DFT results

compound, space group, system, method, remark, V/N [A^3/atom], experiment
ordered Cs0.5Rb0.5CuS2, No. 38, 3/3 superlattice, PET-OMAD-S (machine-learned potential), -, 32.4, -
ordered TiTa0.5Nb0.5SiGe, No. 25, 2/2 superlattice, GGA-PBE, -, 16.1, -
Fe2Co2NiPd, P3m1, 1 + 1 superlattice, PET-OMat-S (machine-learned potential), -, 11.8, -
zirconium tetrachloride (ZrCl4), No. 13, -, DFT-LDA, -, 24.8, volume = 27.82 Å³/atom (diffraction)
FePtNi2, No. 25, -, MACE-MPA-0 (machine-learned potential), -, 12.5, -
2H-copper gallium oxide, No. 194, -, GGA-PBEsol, -, 10.9, CuGaO2 (R-3m): volume = 11.32 Å³/atom (diffraction)
TiSeS, P3m1, 3 + 3 superlattice, PBE+D3(BJ), -, 19.2, -
ordered In0.75Al0.25P, No. 38, -, MACE-MPA-0+D3(BJ) (machine-learned potential), -, 24.4, -
MnCdSn2N2P2, P3m1, 2 + 2 superlattice, PET-OMat-S (machine-learned potential), -, 19.4, -
Cd2MnNiS4, No. 156, 1/1 superlattice, SevenNet-0 (machine-learned potential), -, 22.1, -
WMoSe4, P-6m2, -, PBE+D3(BJ), -, 19.7, -
CoPd, P-6m2, -, PET-OMat-S (machine-learned potential), -, 13.4, -
hcp cobalt, -, -, GGA-PBEsol, -, 10.3, volume = 11.08 Å³/atom (diffraction)
hcp hafnium, No. 194, -, PET-OMAD-S (machine-learned potential), -, 21.7, volume = 22.35 Å³/atom (diffraction)
α-titanium, -, -, MACE-MPA-0 (machine-learned potential), -, 17.3, volume = 17.64 Å³/atom (diffraction)
ordered Zr0.5Ti0.5S2, No. 164, -, PBE+D3(BJ), -, 20.0, -
anatase hafnium oxide, -, -, PET-OMat-S (machine-learned potential), -, 14.1, HfO2 (P21/c): volume = 11.53 Å³/atom (diffraction)
ordered Ba0.5Ca0.5NbO3, No. 38, -, MACE-MPA-0 (machine-learned potential), -, 13.8, -
TiWSe4, No. 187, -, GFN1-xTB (tight binding), doubtful: it relaxed to a cell whose proportions differ from the given one's by over 8%, 18.8, -
InAlNSb, No. 156, -, GGA-PBE, -, 22.3, -
Al3Ga3P4As2, No. 8, 1/1 superlattice, GFN1-xTB (tight binding), -, 22.1, -
Mg3Sn3S4Se2, P2/c, 2 + 2 superlattice, MACE-MPA-0 (machine-learned potential), -, 22.8, -
PdPtAu2, P-6m2, 1 + 1 superlattice, GGA-PBEsol, -, 15.9, -
Li4Ag2BiSb, P-4m2, 2 + 2 superlattice, GGA-PBEsol, -, 18.3, -